First-principles data

## B2 NiAl (Pm-3m, cubic), (110)-oriented surface, 12.1 Å film
PBEsol results
work function: 4.83 eV
experiment: work function 4.81 eV (CsCl structure (B2), (110) face, photoemission low-energy cutoff)

## GeSSe (P3m1, trigonal), sheet, 2 layers
PBE+D3(BJ) results
remark: doubtful
work function: 5.99 eV

## Fe2SSe (P4mm, tetragonal), sheet, 4 layers
rSCAN results
remark: doubtful
work function: 4.93 eV

## Ta5VC6 (C2/m), (100) surface, 13.2 Å film
r2SCAN results
work function: 3.48 eV

## C54-TiSi2, (100)-oriented surface, 3.6 Å film
PBEsol results
work function: 4.02 eV
experiment: TiSi2 (Fddd): work function 3.95 eV

## Ge3Bi3SbAs2Se12, sheet
PBE results
remark: doubtful
work function: 4.87 eV

## Cr (Im-3m), (110) surface, 4.0 Å film
optB88-vdW results
remark: doubtful
work function: 4.86 eV
experiment: Cr (Im-3m): work function 4.6 eV (average value)

## ZnCdO2 (P4/mmm, tetragonal), (110)-oriented surface, 11.5 Å film
PBE results
work function: 4.76 eV

## rock-salt ZrN (Fm-3m), (110) surface, 9.7 Å film
PBE results
work function: 2.81 eV
experiment: ZrN (Fm-3m): work function 3.9 eV

## Cu, (0001) film, about 13 Å thick, with Ir for the outermost Cu
SCAN results
work function: 5.92 eV

## Ag3Sn (Pmmn), (100) surface, 7.1 Å film
r²SCAN+D3(BJ) results
work function: 4.49 eV

## TaW2Si6 (C2/m), (100) surface, 11.9 Å film
r2SCAN results
work function: 4.37 eV